Task: estimate the DD-r²SCANH result for AgAsSc₂Se₂ (I4̄m2, no. 119) (uniaxial strain ε = +1% along [100]).
Answer: theoretical minimum direct band gap 2.671 eV

Task: estimate the HSE06 result for Mg₂Se₃Te₂Zn₃ (R3m, no. 160).
Answer: theoretical minimum direct band gap 1.716 eV

Task: estimate the HSE06 result for F₅GaIn₂ (I4mm, no. 107) (uniaxial strain ε = -1% along [110]).
Answer: theoretical minimum direct band gap 3.491 eV

Task: estimate the MGGAC result for Al₂As₃Ga₂P (Pmm2, no. 25).
Answer: theoretical minimum direct band gap 2.250 eV

Q: What does HSE06 give for Br₃LiSn (P2₁/m, no. 11)?
A: The theoretical minimum direct band gap is 3.521 eV.

Task: estimate the r²SCAN result for Cu₂GeMgTe₄ (I4̄2m, no. 121) (P = 6 GPa).
Answer: theoretical minimum direct band gap 0.644 eV

Q: What does SCAN give for Mg₂SeTe (R3̄m, no. 166) (P = 1 GPa)?
A: The theoretical minimum direct band gap is 1.950 eV.

Q: What does TASK give for CsKO₂Pd (C2/m, no. 12)?
A: The theoretical minimum direct band gap is 1.829 eV.

Q: What does N12-SX give for TiSi2-type Al₂Ru?
A: The theoretical minimum direct band gap is 1.831 eV.

Q: What does HSE06 give for α-O₅V₂ (biaxially strained by +3% in the (100) plane)?
A: The theoretical minimum direct band gap is 3.877 eV.
Experimentally, unstrained O5V2 (Pmmn) has a smallest direct gap of 2.3 eV (powder, diffuse reflectance).

Task: estimate the evGW@r²SCAN result for I₄KNaTl₂ (P2/m, no. 10).
Answer: theoretical minimum direct band gap 4.845 eV

Q: What does PBE0 give for ilmenite CdO₃Sn (R3̄, no. 148)?
A: The theoretical minimum direct band gap is 3.571 eV.
Measurements on CdO3Sn (R-3) find a band gap of 3.07 eV (ilmenite).